| Formula | Space group | Case | Method | Remark | Result | experiment |
|---|---|---|---|---|---|---|
| Ir2RhPt | Pmm2 | - | DFT-r2SCAN | - | electron-phonon interaction constant lambda 0.385; conduction-electron mean free path at 300 K 7.422 nm | - |
| BSi2As | I-42d | -1.5% biaxial strain in the (001) plane | DFT-r2SCAN | - | wavenumber of the lowest-lying optical phonon at the Brillouin zone centre (negative if imaginary) 158.4 cm^-1 | - |
| monoclinic GaB3P3Sb | Cm | - | DFT-r2SCAN | - | mean distance between the boron site and the 4 closest atoms 2.097 Å | - |
| cubic Fe3Ge | Fm-3m | uniaxial strain ∥ [111]: -2.4% | DFT-r2SCAN | - | magnetic moment per atom 1.78 μB/atom | unstrained Fe3Ge (Fm-3m): saturation moment per atom = 1.323 μB (saturation magnetisation) |
| LaNi3ZnAl | P2/m | - | MACE-MPA-0 (machine-learned potential) | without LO-TO splitting | highest phonon wavenumber at q = 0 (without LO–TO splitting) 300 cm^-1 | - |
| tetragonal SrMg2Bi2 | I4/mmm | +1% isotropic strain within the (001) plane | SevenNet-l3i5+D3(BJ) (machine-learned potential) | - | wavenumber of the lowest-lying optical phonon at the Brillouin zone centre (negative if imaginary) 32.66 cm^-1 | - |
| NiGe2 | Fm-3m | - | OFR2 | - | ΔEf -0.16 eV per atom | - |
| HfRhPtAl | I-4m2 | - | PET-OMat-S (machine-learned potential) | - | bulk modulus B 183 GPa | - |
| monoclinic In6Bi3Te2Se | C2/m | - | DFT-HSE06 | - | density of states N(E) averaged over approximately EF ± 0.4 eV 0.334 states/eV per atom | - |
| monoclinic Mg2Au2Al | C2/m | - | DFT-r2SCAN | - | computed band gap 0.00 eV | - |
| zincblende InSb | - | under biaxial strain of +4.5% in the (111) plane, other dimensions fixed | DFT (LDA) | - | energy relative to the unstrained structure 42.40 meV per atom; mean in-plane stress (negative in compression) 4.016 GPa | - |
| MAX-phase Zr2GaC | - | - | DFT-r2SCAN | - | atomic volume 17.0 Å³ per atom | - |
| tetragonal TiPtPd2 | P4/mmm | with the lattice vectors of HfPtPd2 | HSE12 | doubtful: the average over energy may be far from the value at the Fermi level itself, and can even change the other way | density of states N(E) averaged over approximately EF ± 0.2 eV 0.146 states/eV per atom | - |
| trigonal SiC | P3m1 | uniaxial strain ∥ [11-20]: +3% | non-SCC DFTB (tight binding) | without LO-TO splitting | highest phonon wavenumber at q = 0 (without LO–TO splitting) 795 cm^-1 | unstrained SiC (3-layer polytype, F-43m): highest zone-centre phonon = 795 cm⁻¹ (Raman) |
| hexagonal Cs2AgAuTe2 | P-6m2 | - | DFT-HSE06 | - | computed band gap 0.29 eV | - |
| LiNbO3-type MgTiO3 | R3c | - | DFT-HSE06 | - | computed band gap 5.11 eV | MgTiO3 (geikielite, R-3): band gap = 3.7 eV |